Computed values

PBE run on Li2HfIr4Al (I4_1/amd, no. 141) finished: energy of formation = -0.59 eV per atom
r2SCAN run on MoFeCo4Ga2 (I4_1/amd, no. 141) finished: largest atomic moment = 3.02 μB, magnetisation = 0.97 T, size of the spin polarisation at Fermi level = 97 %, lead of parallel spins over the best other order = 113 meV per magnetic atom
HSEsol run on YAgSe2 (P-3m1, no. 164) finished: net moment = 0.00 μB per atom
r2SCAN run on Y2ZnTl (Fm-3m, no. 225) finished: energy of formation = -0.42 eV per atom
PBE run on Gd6Mg2Zn (P-62m, no. 189) finished: density = 6.67 g/cm³, energy above competing phases = 62 meV/atom, cohesive energy = 2.97 eV/atom, states at Fermi level = 1.39 per eV per atom
r2SCAN run on AlTiO3 (R-3, no. 148) finished: net moment = 0.00 μB per atom
r2SCAN run on HfGeF8 (C2/c, no. 15) finished: energy of formation = -3.28 eV per atom
r2SCAN run on RbRuO4 (Pnma, no. 62) finished: largest altermagnetic splitting = 0.00 eV, mean altermagnetic splitting = 0.000 eV, lead of the best altermagnetic order over the best other = 0.0 meV per magnetic atom
constrained RPA (on r2SCAN's bands without spin) run on LiTcO3 (R3c, no. 161), bands: r2scan finished: repulsion U in the frontier d bands by constrained RPA = 2.4 eV, Hund's coupling J in the frontier d bands by constrained RPA = 0.27 eV, ratio U/W of the frontier d bands by constrained RPA = 0.78, ratio of the cost of moving an electron between two ions to its orbitals' spread by hopping = 0.67
r2SCAN run on LiZrRuIn (F-43m) finished: net moment = 0.00 μB per atom
HSE06 run on TlLaF4 (I4_1/amd, no. 141) finished: computed band gap = 5.59 eV
r2SCAN run on BaGe2 (Cmcm, no. 63) finished: density = 5.40 g/cm³, energy above competing phases = 292 meV/atom, cohesive energy = 3.60 eV/atom, states at Fermi level = 0.64 per eV per atom [measured: BaGe2 (orthorhombic BaSi2 type, Pnma): density = 5.14 g/cm³]
an independent-particle absorption spectrum (r2SCAN+rVV10, shifted to HSE06's gap) run on K2CuAuBr6 (P21/c), gap: HSE06, wavelength: 1550, thickness: 500 finished: computed height of the onset of absorption above the band gap = 0.06 eV, refractive index at 1550 nm = 4.58, birefringence at 1550 nm = 3.770
r2SCAN run on CoHfF6 (Fm-3m, no. 225) finished: volume = 16.3 Å³ per atom
r2SCAN+rVV10 run on Na2BeSnS4 (I-42m, no. 121) finished: volume = 19.6 Å³ per atom
r2SCAN run on Mo3S4 (P2_1/m, no. 11) finished: volume = 16.5 Å³ per atom [measured: Mo3S4 (R-3): volume = 18.99 Å³/atom (diffraction)]
r2SCAN run on PbPdF4 (I4/mcm, no. 140) finished: volume = 15.6 Å³ per atom
r2SCANh run on CsFe2TeSe2 (Cmcm) finished: volume = 31.2 Å³ per atom
r2SCAN run on LiGaSiS4 (I-4, no. 82) finished: density = 2.59 g/cm³, energy above competing phases = -2 meV/atom, cohesive energy = 4.00 eV/atom [measured: LiGaSiS4 (monoclinic): density = 2.565 g/cm³ (from X-ray cell)]
r2SCAN+U run on Ca2Ni3F15 (R3, no. 146) (remark: the magnetic order is undecided) finished: net moment = 0.15 μB per atom
r2SCAN run on GdAl2Si2 (P-3m1, no. 164) finished: volume = 20.3 Å³ per atom [measured: volume = 20.26 Å³/atom (diffraction)]
r2SCAN run on Hf3TaFe7Be (P3m1) finished: density = 11.16 g/cm³, energy above competing phases = 35 meV/atom, cohesive energy = 5.50 eV/atom, states at Fermi level = 0.56 per eV per atom
r2SCAN run on Li2CdAl2Te5 (C2) finished: electronic permittivity by r2SCAN = 6.05
r2SCAN run on Gd3Pd2P4 (R-3m, no. 166) finished: energy of formation = -1.35 eV per atom